## PbSe (lead selenide), freestanding sheet
PBE results
direction-averaged hole mass mh (harmonic mean): 0.120 m_0

## Pb3Sn2S2Se3 (R3m)
MACE-MPA-0 (machine-learned potential) results
compression modulus: 33 GPa

## WSnS2Te2 (Imm2), (100) plane strained biaxially by +1%
PBEsol results
calculated band gap: 0.00 eV

## MnGeO3 (manganese metagermanate) (R-3), fixed MnSnO3 cell
AM05 results
electron band mass: 0.23 m_0

## InN (indium nitride), (10-10) plane strained biaxially by -0.75%
GFN1-xTB (tight binding) results
lowest optical-branch frequency at the BZ center (negative for an imaginary mode): 67.20 cm-1

## ordered Cd0.75Hg0.25Te (Cm)
rev-vdW-DF2 results
atomic volume: 35.5 Å3/atom

## TaVH (Cm), (001) plane strained biaxially by -2%
r2SCAN results
near-Fermi-level density of states (DOS, window half-width ≈ 0.2 eV): 0.573 states/eV per atom
mean Fermi velocity ⟨vF⟩: 4.679 10⁵ m/s

## GeSb2S4 (R3m)
r²SCAN+rVV10 results
atomic volume: 23.3 Å3/atom

## LaLuAl2O6 (I-42m), (100) plane strained biaxially by +1.2%
PBEsol results
direction-averaged hole mass mh (harmonic mean): 0.970 m_0
strain energy per atom: 3.938 meV/atom
mean in-plane normal stress in the tension-positive convention: 4.994 GPa

## PtAgCu2 (R-3m), +1.6% uniaxial strain along [0001]
PET-OMAD-S (machine-learned potential) results
strain energy per atom: 1.997 meV/atom
uniaxial normal stress (compression negative): 2.928 GPa

## Cu2GePAs (P4mm)
PBE results
remark: doubtful
near-Fermi-level density of states (DOS, window half-width ≈ 0.2 eV): 0.364 states/eV per atom

## W5GeSi2 (Ima2), (100) plane strained biaxially by -1.2%
PBEsol results
calculated band gap: 0.00 eV

## ordered NbSe0.5S0.5 (P-6m2)
PET-OMat-S (machine-learned potential) results
remark: without LO-TO splitting
top zone-centre optical mode: 304 cm-1

## ordered Cd0.625Zn0.375S (Cm)
PBE results
direction-averaged hole mass mh (harmonic mean): 0.352 m_0

## ordered Ba0.5Sr0.5Cl2 (P4/mmm)
GW (G0W0 from PBE) results
calculated Eg^dir: 7.550 eV

## Ir (iridium)
PBE results
near-Fermi-level density of states (DOS, window half-width ≈ 0.2 eV): 0.963 states/eV per atom
mean Fermi velocity ⟨vF⟩: 7.574 10⁵ m/s
Hill shear modulus: 224.6 GPa
Hill-averaged Young's modulus: 554.9 GPa
stiffness matrix element C11: 590.4 GPa
stiffness matrix element C12: 228.7 GPa
measured: shear modulus 210 GPa (fcc, 293 K), Young's modulus 517 GPa (polycrystal, annealed), C11 580 GPa (single crystal, 300 K), C12 242 GPa (single crystal, 300 K)

## SnGeSi10 (Cm), [001]–[010] shear strain: +2.25%
GFN1-xTB (tight binding) results
strain energy per atom: 1.498 meV/atom
shear stress component: 0.936 GPa

## VSSe, sheet
PBEsol results
work function φ: 5.67 eV

## BiGaS3, freestanding sheet
HSE06@PBE results
calculated Eg^dir: 2.662 eV

## WP2 (tungsten diphosphide) (C2/m)
PBEsol results
remark: doubtful: it includes the strain energy of another functional's geometry
E_f: -0.48 eV atom⁻¹

## MgAl2S4 (magnesium thioaluminate) (Fd-3m), (001) plane strained biaxially by -0.5%
PBE results
strain energy per atom: 0.243 meV/atom
mean in-plane normal stress in the tension-positive convention: -0.413 GPa

## SiC (silicon carbide) (P3m1), (0001) plane strained biaxially by -0.75%
PBE0@PBE results
calculated Eg^dir: 4.565 eV
measured: unstrained SiC (cubic, F-43m): smallest direct gap 6.0 eV (300 K)

## GeBiSb3Se7 (P3m1)
PET-OMAD-S (machine-learned potential) results
remark: doubtful: it includes the strain energy of another functional's geometry
E_f: -0.27 eV atom⁻¹

## TiMo (Cmmm)
LDA results
near-Fermi-level density of states (DOS, window half-width ≈ 0.2 eV): 1.100 states/eV per atom
mean Fermi velocity ⟨vF⟩: 4.798 10⁵ m/s